DFT results

silver gold selenide (Ag3AuSe2) (No. 155) by PET-OMat-S (machine-learned potential) => volume 23 Å³/atom [lab value: Ag3AuSe2 (I4132): volume 20.52 Å³/atom (diffraction)]
silver strontium bromide (AgSr2Br5) (No. 15) by optB88-vdW (remark: doubtful: it includes the strain energy of another functional's geometry) => formation energy -2.0 eV/atom
calcium magnesium selenide (CaMg3Se4) (No. 8), at p = 3 GPa by r²SCAN => longest distance from Mg to its first shell of neighbours 2.762 Å, change in volume -12.28 %
RbO3 (P21) by GGA-PBEsol => volume 17 Å³/atom